DFT results

[PBEsol+D3] AlKO2 (space group Fd-3m, No. 227): atomic volume = 16.0 A^3/atom [lab value: AlKO2 (Pbca): volume = 14.35 Å³/atom (300 K, diffraction)]